First-principles data

| Compound | Symmetry | Case | experimental value | Method | Remark | Result |
|---|---|---|---|---|---|---|
| face-centered cubic iridium | - | - | - | AM05 | - | DOS within ~0.2 eV of EF 0.936 states/eV per atom; average vF 7.737 10⁵ m/s |
| NbSnS4 | - | ultrathin sheet | - | DFT-PBE | - | E_vac − EF 6.10 eV |
| Pd4FePt3 | I4/mmm, #139 | - | - | DFT-PBE | - | magnetic moment per atom 0.62 Bohr magnetons per atom |
| germanium diiodide | - | ultrathin sheet | - | DFT (r2SCAN) | - | average in-plane Young's modulus of the sheet 25.47 N/m |
| NaFeF3 | Cmcm | +1.5% biaxial strain in the (010) plane | - | DFT-PBE | - | magnetic moment per atom 0.80 Bohr magnetons per atom |
| YScAuGa | P-43m, #215 | - | - | TPSS | doubtful: it includes the strain energy of another functional's geometry | ΔE relative to the F-43m configuration -8.838 meV/atom |
| SrBaH4 | P4/mmm | - | - | AM05 | without LO-TO splitting | highest-frequency Γ mode without LO–TO splitting 965 cm-1 |
| YFe2B2 | I4/mmm, #139 | - | - | DFT-PBE | - | DOS within ~0.2 eV of EF 0.730 states/eV per atom; degree of spin polarisation around EF -44.98 %; maximum local spin moment 0.713 μ_B |
| CdZnO2 | P3m1, #156 | -2.25% biaxial strain in the (0001) plane | - | hybrid DFT (HSE06) | - | theoretical electronic band gap 1.41 eV |
| Pb2HfTiO6 | P4mm | +1.5% biaxial strain in the (100) plane, other dimensions held | - | DFT (r2SCAN) | - | mh* (harmonic average over directions) 0.590 m_e; strain energy 5.050 meV/atom; average of the two in-plane principal stresses (tension taken as positive) 3.804 GPa |
| monoclinic gallium oxide | - | +0.75% biaxial strain in the (010) plane | unstrained Ga2O3 (C2/m): volume 10.44 Å³/atom (273 K, diffraction) | MACE-MPA-0 (machine-learned potential) | - | V/N 11.0 Å^3/atom |
| La2TiFeO6 | P4/mmm | - | - | MACE-MPA-0 (machine-learned potential) | without LO-TO splitting | highest-frequency Γ mode without LO–TO splitting 604 cm-1 |
| MnFeP2 | Pmn21, #31 | - | - | DFT-PBEsol | - | distance from manganese to the furthest atom in its first coordination sphere 2.311 Å |
| Ag12Sn3Sb | Pmm2 | +0.8% uniaxial strain along [001] | - | DFT (r2SCAN) | - | V/N 19.0 Å^3/atom |
| InGaAl6N8 | Pm, #6 | -1.2% uniaxial strain along [010] | - | DFT-PBEsol | - | cell length a 5.519 Å; b lattice parameter 3.127 Å; lattice constant c 10.27 Å; crystal density 4.294 g/cc; average nearest-neighbor distance ⟨dNN⟩ 1.902 Å; min. N–1NN distance 1.835 Å |
| MoReS4 | - | sheet | - | DFT-PBE | doubtful: it includes the strain energy of another functional's geometry | enthalpy of formation -0.59 eV/atom |
| titanium monosilicide | Cmmm, #65 | - | TiSi (Pnma): formation enthalpy -145 kJ/mol (direct reaction calorimetry) | DFT-PBEsol | doubtful: it includes the strain energy of another functional's geometry | enthalpy of formation -0.62 eV/atom |
| Fe3P2O10 | C2/m, #12 | +2% uniaxial strain along [100] | - | DFT-PBE | - | magnetic moment per atom 0.79 Bohr magnetons per atom |
| KHgAs | P63/mmc, #194 | - | a = 4.506, c = 9.976 Å (diffraction) | DFT-PBEsol | - | cell length a 4.531 Å; lattice constant c 9.965 Å; crystal density 5.898 g/cc; average nearest-neighbor distance ⟨dNN⟩ 2.948 Å |
| MgZn2O3 | Imm2 | - | - | PBE+D3 | - | V/N 12.2 Å^3/atom |
| PtCo2NiSi8 | C2/m | - | - | GFN1-xTB (tight binding) | - | polycrystalline shear modulus in the Voigt-Reuss-Hill approximation 27.25 GPa; polycrystalline Young's modulus (Hill) 76.44 GPa; isotropic Poisson ratio (VRH) 0.403; polycrystalline P-wave velocity 5.490 km s⁻¹; shear sound speed (polycrystalline) 2.216 km s⁻¹; Debye temperature from elastic constants 303.8 K |
| HgSe2 | Pa-3, #205 | - | - | DFT (r2SCAN) | - | DOS within ~0.4 eV of EF 0.151 states/eV per atom |
| 15R-ZnS | R3m | - | - | Stillinger-Weber (force field) | - | energy difference ΔE with respect to the P63mc phase 0.00 meV/atom |
| Al2AsSb | P-4m2, #115 | +1% biaxial strain in the (001) plane | - | DFT-PBEsol | without LO-TO splitting | highest-frequency Γ mode without LO–TO splitting 350 cm-1 |
| Be3CdO4 | Pm, #6 | +3% biaxial strain in the (001) plane, other dimensions held | - | HSE06@PBE | - | theoretical lowest direct bandgap 3.306 eV |
| Ti3IrSi4 | Pm, #6 | -2% uniaxial strain along [001] | - | PET-OMat-S (machine-learned potential) | - | V/N 14.4 Å^3/atom |
| TaCr3Si4 | R3, #146 | - | - | DFT (r2SCAN) | - | enthalpy of formation -0.12 eV/atom |
| LiC | Immm | -2.4% biaxial strain in the (001) plane | - | PBE+D3 | - | strain energy 5.665 meV/atom; average of the two in-plane principal stresses (tension taken as positive) -3.298 GPa |
| ScAg2Cd | Fm-3m, #225 | - | - | DFT (r2SCAN) | without LO-TO splitting | highest-frequency Γ mode without LO–TO splitting 201 cm-1 |
| Ag4AuNiSn2 | P-4m2, #115 | on the lattice of Ag4CuNiSn2 | - | TPSS | doubtful | D(EF) 0.389 states/eV per atom |
| BaSr2Ti3O9 | P-3m1 | - | - | DFT (r2SCAN) | - | theoretical lowest direct bandgap 2.457 eV |
| Pt4AgCuIn2 | P4/mmm | - | - | DFT-PBE | - | V/N 16.6 Å^3/atom |